Computed values

In the lab, CuSbSe2 (Pnma) shows a formation enthalpy of -98.49 kJ/mol (powder, 298 K, EMF).
Q: What does r2SCAN+rVV10 give for příbramite (CuSbSe2) (No. 62)?
A: The ΔE_hull is 0.0 meV/atom, the cohesive energy Ec is 3.33 eV/atom, the crystallographic density Dx is 6.06 g/cm^3 and the ΔHf (incl. SOC) is -0.241 eV/atom.

Task: estimate the r2SCAN+rVV10 result for KEuPS4 (No. 62).
Answer: ΔE_hull 0.0 meV/atom, cohesive energy Ec 4.09 eV/atom and crystallographic density Dx 3.31 g/cm^3

Task: estimate the r2SCAN+rVV10 result for Li2CeBr6 (No. 162).
Answer: ΔE_hull 0.0 meV/atom, cohesive energy Ec 3.58 eV/atom and crystallographic density Dx 4.14 g/cm^3

Task: estimate the r2SCAN+U result for Sr4MnRuO8 (No. 65).
Answer: ΔE_hull 0.0 meV/atom and crystallographic density Dx 5.48 g/cm^3